Crystal	Symmetry	Case	experiment	Functional	Remark	Calculated smallest direct gap [eV]
monoclinic Ge3 S2 Se2 Sn1	Pm	ε<sub>biax</sub> = -0.8% in the (001) plane	-	HSE06@PBE	-	1.559
tetragonal SrHfO<sub>3</sub>	-	+2.25% [100] uniaxial strain, lateral dimensions fixed	SrHfO3 (Pnma): band gap 6.1 eV (film, spectroscopic ellipsometry)	HSE06@PBE	-	5.720
Sb2Se2Te	R3m	+2% biaxial strain in the (0001) plane	-	HSE06	doubtful: the step to a band edge, which was taken from another method's bands, may not hold here	0.151
rhombohedral Ge1 Si1	R3m	-	-	HSE06	-	1.501
monoclinic Pb2 Se5 Sn8 Te5	Cm	ε<sub>biax</sub> = -1.6% in the (001) plane	-	r²SCAN	doubtful: the gap is so narrow that the bands may be crossed or inverted	0.160
petedunnite (CaZnSi<sub>2</sub>O<sub>6</sub>)	-	-	-	PBE0@PBE	-	7.263
rhombohedral Al1 In1 O3	R3c	ε<sub>biax</sub> = +2.25% in the (0001) plane, all other strains zero	-	PBEsol	-	2.139
trigonal Ge2 Lu2 O5	P-3m1	under 4.5 GPa pressure	-	HSE06@PBE	-	1.783
triclinic Ge1 S3 Se1 Sn1	P1	-	-	HSE06@PBE	-	2.715
pre-perovskite PbTiO<sub>3</sub>	I4/m	[110] axis strained uniaxially by +2%	-	PBE0	-	4.416
monoclinic In4 N5 Y1	C2/m	-	-	r²SCAN+D3(BJ)	-	1.040
rhombohedral In1 Na1 O2	R-3m	[11-20] axis strained uniaxially by -2%	unstrained In1 Na1 O2 (R-3m): band gap 3.9 eV (powder)	LAK	-	2.954
monoclinic Al1 As2 In3 P2	Cm	ε<sub>biax</sub> = +1% in the (001) plane	-	vdW-DF-C09	-	0.612
Sn3GeSi2N8	Pm	+2% uniaxial strain along [001], other dimensions held	-	PBE	-	0.883
rhombohedral Cd1 Te2 Zn1	R3m	ε<sub>biax</sub> = -3.6% in the (0001) plane	-	PBE+D3	-	0.589
orthorhombic O10 Sn3 Ti2	Cmm2	-	-	HSE06	-	3.466
monoclinic La1 O6 Sc2 Y1	Cm	[100] axis strained uniaxially by +1.5%	-	HSE06	-	4.993
orthorhombic Cs1 Hg1 Se3 Y1	Cmcm	-	band gap 2.54 eV (orthorhombic, single crystal, (001) face, measured on (001) crystal face)	HSE06@PBE	-	2.297
In2AlGaN4	P3m1	-	-	PBE0@PBE	-	2.360
hexagonal C2 Ge1 Sn1	P-6m2	-	-	PBE0	-	2.739
rock-salt NaCl	Fm-3m	on the lattice of AgCl	unstrained NaCl (Fm-3m): band gap 8.97 eV	SCAN	-	6.137
trigonal Cu2 Ga1 O4 Sc1	P-3m1	-	-	PBE	-	1.349
hexagonal Al3 In1 N4	P6<sub>3</sub>mc	ε<sub>biax</sub> = +2% in the (0001) plane	-	HSE06@PBE	-	3.680
orthorhombic GeS	Pnma	ε<sub>biax</sub> = +2% in the (100) plane	unstrained GeS (Pnma): smallest direct gap 1.6 eV (single crystal, room-temperature absorption)	PBE0	-	2.914
PbSnO2	P4mm	+2.4% biaxial strain in the (001) plane	-	LDA	-	1.598
orthorhombic Cs1 F2 I1 Pb1	Pmmm	-	-	HSE06@PBE	-	3.894
triclinic Ge1 O8 Si2 Sn1	P1	[001] axis strained uniaxially by +0.75%	-	GLLB-SC	-	6.614
As1 N2 Sb1	-	two-dimensional crystal, in-plane strain: +1.5%, biaxial	-	PBE	-	1.772
monoclinic Cd6 S1 Se2 Te3	Cm	ε<sub>biax</sub> = -0.75% in the (001) plane	-	HSE06@PBE	-	0.944
hexagonal C2 Si1 Sn1	P6<sub>3</sub>mc	+1.5% [11-20] uniaxial strain, lateral dimensions fixed	-	LDA	-	2.348
cubic Mg3 P2	Pn-3m	ε<sub>biax</sub> = +0.75% in the (111) plane	unstrained Mg3 P2 (Ia-3): band gap 1.6 eV (approximate value)	LDA	-	1.054
ferroelectric orthorhombic HfO<sub>2</sub>	-	-	HfO2 (phase not stated): smallest direct gap 5.9 eV	HSE06	-	6.317